First-principles data

When CaF2 in Fm-3m (at 2 GPa) is calculated with PET-OMat-S (machine-learned potential), the V/N is 14 Å³ per atom. When CaF2 (Fm-3m) at ambient pressure is measured, the volume is 13.58 Å³/atom (diffraction).

We ran PET-OMat-S+D3(BJ) (machine-learned potential) on B6As in R-3m and found that its V/N is 9 Å³ per atom.

We ran SCAN on tetragonal Mg4SnGe in P4/mmm, no. 123 and found that its V/N is 24 Å³ per atom.

We ran vdW-DF on orthorhombic RuP2 in Immm, no. 71 and found that its V/N is 16 Å³ per atom. Experiment gives RuP2 (Pnnm) a volume of 14.42 Å³/atom (diffraction).

We ran MACE-MPA-0 (machine-learned potential) on tetragonal LaC2 in I4/mmm, no. 139 (ε_[110] = +1%, uniaxial) and found that its V/N is 17 Å³ per atom. As measured, unstrained LaC2 (I4/mmm) has a volume of 16.95 Å³/atom (diffraction).

When zinc-blende AlP is calculated with GFN1-xTB (tight binding), the V/N is 22 Å³ per atom.

When rhombohedral Al4C3 (ε_[0001] = +1.6%, uniaxial) is calculated with DFT (r2SCAN), the V/N is 12 Å³ per atom. As measured, unstrained Al4C3 (R-3m) has a volume of 11.42 Å³/atom (diffraction).

We ran PET-MAD-S 1.6 (machine-learned potential) on HgTe in F-43m (at 8 GPa) and found that its V/N is 31 Å³ per atom. In experiments on HgTe (F-43m) at ambient pressure, the volume is 34.01 Å³/atom (diffraction).